DFT results

hybrid DFT (HSE06) run on GaGdO3 (Pnma) finished: computed direct band gap = 5.73 eV
hybrid DFT (HSE06) run on CrScMgS4 (Imma) finished: computed direct band gap = 2.68 eV
hybrid DFT (HSE06) run on Ca2SCl2 (P-3m1) finished: computed direct band gap = 5.40 eV
hybrid DFT (HSE06) run on AlZnSbTe (Pmn2_1) finished: computed direct band gap = 2.22 eV
vdW-DF-cx run on rhombohedral Bi2Te3 (R-3m) finished: computed direct band gap = 0.26 eV [lab value: smallest direct gap 0.18 eV]
hybrid DFT (HSE06) run on In5As3S3 (Cm) finished: computed direct band gap = 1.50 eV
hybrid DFT (HSE06) run on Ga3InO6 (Cm) finished: computed direct band gap = 3.68 eV [lab value: In0.5Ga1.5O3 (alloy, monoclinic beta-Ga2O3 type (dominant), C2/m): band gap 4.55 eV (film)]
hybrid DFT (HSE06) run on GaNa2H5 (I4_1/amd) finished: computed direct band gap = 5.21 eV
hybrid DFT (HSE06) run on SnZrTe4 (Cmc2_1) finished: computed direct band gap = 0.84 eV, bandgap calculated with spin–orbit coupling (SOC) = 0.63 eV
hybrid DFT (HSE06) run on Sr3AlSb3 (Cmce) finished: computed direct band gap = 1.05 eV [lab value: band gap 0.7 eV]
hybrid DFT (HSE06) run on Sr2Se3 (P-1) finished: computed direct band gap = 1.89 eV
r2SCAN+rVV10 run on defect chalcopyrite Al2ZnTe4 finished: computed direct band gap = 2.19 eV
hybrid DFT (HSE06) run on AgBiSBr2 (Cmcm) finished: computed direct band gap = 1.35 eV, bandgap calculated with spin–orbit coupling (SOC) = 1.00 eV
hybrid DFT (HSE06) run on SnAlAgSe4 (I-4) finished: computed direct band gap = 2.09 eV
hybrid DFT (HSE06) run on MnMg3Te4 (Pmn2_1) finished: computed direct band gap = 3.23 eV
hybrid DFT (HSE06) run on SnMgCu2S4 (I-42m) finished: computed direct band gap = 1.48 eV [lab value: band gap 1.6 eV]
hybrid DFT (HSE06) run on Ag2In2Te3S (C2) finished: computed direct band gap = 1.03 eV, bandgap calculated with spin–orbit coupling (SOC) = 0.87 eV
hybrid DFT (HSE06) run on rock salt LiCl (Fm-3m) finished: computed direct band gap = 7.78 eV [lab value: optical gap 8.6 eV (lowest absorption peak)]
hybrid DFT (HSE06) run on GaCuSeS (I2_12_12_1) finished: computed direct band gap = 1.74 eV [lab value: GaCuSeS (I-42d): optical gap 1.92 eV (absorption)]
hybrid DFT (HSE06) run on MgSeO3 (Pnma) finished: computed direct band gap = 5.93 eV
r2SCAN+rVV10 run on LiBa2GaS4 (P21/m) finished: computed direct band gap = 2.63 eV [lab value: band gap 3.54 eV (diffuse reflectance)]
hybrid DFT (HSE06) run on Ti2CaSrO6 (Cmcm) finished: computed direct band gap = 3.60 eV
hybrid DFT (HSE06) run on Sr2TeF2 (I4/mmm) finished: computed direct band gap = 3.47 eV
hybrid DFT (HSE06) run on RuCuO4 (Pnc2) finished: computed direct band gap = 1.22 eV, density ρ = 6.39 g/cm^3, signed distance to the hull of all other phases (positive above) = 191 meV per atom